At the LDA level, delta3-MoN shows an a of 5.660 Å, a cell parameter along the c axis of 5.597 Å, a density of 9.406 g/cm3 and an average nearest-neighbor distance of 2.124 Å. Experiment gives it a = 5.725, c = 5.608 Å (hexagonal, superstructure cell with doubled axes). Experiment gives MoN (hexagonal) a density of 9.2 g/cm³ (298 K).
According to PBEsol, A15 Ta3Au (-0.75% (001) biaxial strain) has a mean atomic volume of 17.2 A^3/atom. In the lab, unstrained Ta3Au (Pm-3n) shows a volume of 17.78 Å³/atom (diffraction).
According to PBEsol, Ag2CO3 [P2_1/m, No. 11] (+1.5% (100) biaxial strain) has a computed Eg^dir of 1.126 eV.
At the CHGNet 0.3.0 (machine-learned potential) level, CaRuO3 [Pnma, No. 62] ([100] axis strained uniaxially by +1.6%) shows a strain energy of 0.996 meV atom⁻¹ and a uniaxial normal stress (compression negative) of 1.758 GPa.
According to LDA, CaSbCl [Fmmm, No. 69] has a lowest optical phonon frequency at Γ (imaginary shown as negative) of 61.32 1/cm.
At the PBEsol level, niningerite (MgS) (+2.25% biaxial strain in (111), no Poisson relaxation) shows an orientationally averaged electronic relative permittivity εr,∞ of 5.490, an orientationally averaged refractive index in the long-wavelength limit of 2.343 and an optical anisotropy Δn (ne − no) of -0.009. Measurements on unstrained MgS (Fm-3m) find a refractive index of 2.268 (at 589 nm, 298 K). Measurements on unstrained MgS (rock-salt, Fm-3m) find an electronic permittivity of 5.11.
At the MEAM (force field) level, CoNiAl2 [P4/mmm, No. 123] (shear strain of +4.5% between the [100] and [001] directions) shows a strain energy of 9.340 meV atom⁻¹ and a τ_shear of 5.633 GPa.
At the r2SCAN level, PtSi [P6_3mc, No. 186] shows a mean atomic volume of 19.3 A^3/atom. Experiment gives PtSi (Pnma) a volume of 14.79 Å³/atom (diffraction).
According to PBEsol, AgAlO2 [Pna2_1, No. 33] (-2.4% (010) biaxial strain) has a computed Eg^dir of 1.057 eV.
At the HSEsol level, LuAl3O6 [R3, No. 146] ([1-100] axis strained uniaxially by +1.6%) shows a computed band-gap energy of 6.50 eV.
According to PBEsol, Sc2Cd3SnO8 [Cm, No. 8] ([001] axis strained uniaxially by +1%) has an electron effective mass of 0.30 m_e.
At the PBE level, InAl2P3 [P3m1, No. 156] shows a computed Eg^dir of 1.747 eV.